Calculated properties

* KBiSSe (R3m), $\mathrm{V_{Se}}$ (q = 0) center, cell size N$_{atoms}$ = 28: r2SCAN computed maximum gap around the Fermi energy 1.347 eV, computed HOMO-LUMO energy gap ΔE$_{HL}$ 1.347 eV
* Ti$_{3}$C$_{2}$N(010) surface (Immm), slab thickness = 4.3 Å: HSE06 (remark: doubtful: it includes the strain energy of another functional's geometry) E$_{surf}$ 1.85 J m-2
* Ti8C4O3 (C2/m), Ge substituting for C (site 3 of 3), 1 in 8: r2SCAN cell length a 8.715 angstrom, b-axis length 8.771 angstrom, c-axis length 6.149 angstrom, average distance from the dopant site to its 6 nearest neighbors 2.354 angstrom, change in average atomic volume 5.496 %
* Mg2ZrRh (I4/mmm): r2SCAN N(E) within ~0.2 eV of E$_{F}$ 0.493 states/eV per atom
* In$_{3}$Ga$_{3}$As$_{2}$Sb$_{4}$ (Pmm2), $\mathrm{Ge_{Ga}}$ center (site 1 of 3), site fraction 1/6: PBEsol+D3(BJ) (remark: doubtful: it includes the strain energy of another functional's geometry) substitutional energy 0.83 eV
* Ca$_{3}$LaPd$_{4}$ (P4/mmm), $\mathrm{Mg_{Ca}}$ center (next to 6 Ca and 8 Pd), site fraction 1/12: HSE06 (remark: doubtful) N(E) within ~0.4 eV of E$_{F}$ 0.329 states/eV per atom
* cubic SrTiO$_{3}$, $\mathrm{Ca_{Sr}}$ center, site fraction 1/8: PBEsol (remark: doubtful: the cell's symmetry or starting geometry may have kept it from a lower structure) computed maximum gap around the Fermi energy 1.855 eV, computed HOMO-LUMO energy gap ΔE$_{HL}$ 1.855 eV; vs experimental value: undoped SrTiO3 (Pm-3m): band gap = 3.2 eV (powder, photoelectrochemical photocurrent spectrum)
* Cu2ZnO3 (Pmmn): PBEsol N(E) within ~0.4 eV of E$_{F}$ 0.341 states/eV per atom
* V$_{3}$W$_{3}$Ge$_{2}$ (R32): vdW-DF3-opt2 N(E) within ~0.2 eV of E$_{F}$ 0.410 states/eV per atom
* Mg$_{2}$HgZnSe$_{2}$S$_{2}$ (C2): SCAN+rVV10 hole conductivity effective mass (directional harmonic mean) 0.417 m_0, mixing energy relative to Mg$_{2}$HgZnSe$_{4}$ and Mg$_{2}$HgZnS$_{4}$ in the I$\bar{4}$2m structure 3.485 meV per atom
* K$_{2}$Li$_{4}$AsSb (Pmm2), $\mathrm{Ge_{Sb}}$ center, site fraction 1/4: DD-PBE0 computed HOMO-LUMO energy gap ΔE$_{HL}$ 0.819 eV, M$_{tot}$ per cell 1 μB, largest single-site spin moment (m$_{max}$) 0.304 μB
* Ba$_{3}$Ge$_{4}$ (Cmmm), $\mathrm{V_{Ba}}$ (q = 0) center (site 2 of 5), cell size N$_{atoms}$ = 28: PBEsol average outward displacement of the defect's nearest neighbors -0.001 angstrom, largest displacement of a host atom 0.209 angstrom
* Re2SSeTe2, two-dimensional structure: HSE06 EA 3.71 eV
* Ga$_{2}$AlNAs$_{2}$ (Cm): PBEsol lowest zone-center optical phonon frequency (negative if imaginary) 78.19 1/cm
* BaPd$_{3}$Ga$_{4}$ (P4/mmm), $\mathrm{Al_{Ga}}$ center, site fraction 1/16: HSE06 substitutional energy -0.20 eV
* Ta2O5 (Cmmm), Pd substituting for Ta, 12.5% Pd: PBEsol M$_{tot}$ per cell 0.924 μB, largest single-site spin moment (m$_{max}$) 0.199 μB